Computed values

Formula, Symmetry, System, experiment, Theory, Result
rhombohedral AuNiO₂, "R3̄m, rhombohedral", -, -, LDA+U, density of states within about 0.2 eV of the Fermi level 0.498 states/eV per atom; mean Fermi velocity 3.634 10⁵ m/s; spin polarisation near the Fermi level 35.27 %; largest spin moment on one atom 1.476 μB
tetragonal Zr₂Nb₂Pd, "I4/mmm, tetragonal", -, -, rev-vdW-DF2, density of states within about 0.2 eV of the Fermi level 0.922 states/eV per atom
IrSF, P3m1, -, -, r2SCAN+rVV10, volume 15.2 Å³/atom
monoclinic Cd₄SSe₃, "Pm, monoclinic", +0.8% isotropic strain within the (001) plane, -, DFT (PBEsol), volume 27.4 Å³/atom
tetragonal Ti₄AlGe, "I422, tetragonal", -, -, PET-OMAD-S (machine-learned potential), bulk modulus 112 GPa
tetragonal CaLa₂SiN, "P4/mmm, tetragonal", -, -, r2SCAN meta-GGA, calculated band gap 0.00 eV
orthorhombic InAl₂N₃, "Imm2, orthorhombic", -, -, HSEsol, calculated band gap 2.88 eV
rhombohedral SrLaPS, "R3m, rhombohedral", -, -, AM05, calculated band gap 0.88 eV
hexagonal WAl, "P6₃/mmc, hexagonal", -, -, HSE06 hybrid DFT, density of states within about 0.2 eV of the Fermi level 0.424 states/eV per atom; mean Fermi velocity 8.000 10⁵ m/s
trigonal HgZn₅S₆, "P3m1, trigonal", -, -, TASK, mean electron effective mass 0.31 m_e
orthorhombic AuAlSeS, "Pma2, orthorhombic", -, -, HSE06+D3, calculated band gap 2.42 eV
monoclinic NiP₂, -, -, volume 14.50 Å³/atom (diffraction), r2SCAN meta-GGA, volume 14.6 Å³/atom
C54-TiSi₂, -, -0.8% isotropic strain within the (100) plane, unstrained TiSi2 (Fddd): volume 14.14 Å³/atom (diffraction), PET-OMat-S (machine-learned potential), volume 14.0 Å³/atom
trigonal InGa₅As₆, "P31m, trigonal", -3% uniaxial deformation along [112̄0], -, GFN1-xTB (tight binding), "energy relative to the unstrained cell 5.447 meV/atom; uniaxial stress, positive in tension -2.405 GPa"
monoclinic K₂TeO₃, "Cc, monoclinic", -, -, DFT-LDA, mean electron effective mass 1.46 m_e
Heusler MnCo2Si, Fm-3m, +1.5% biaxial strain in the (110) plane, unstrained MnCo2Si (Fm-3m): saturation moment per atom 1.27 μB (ground state), WC, net magnetic moment 1.25 μB/atom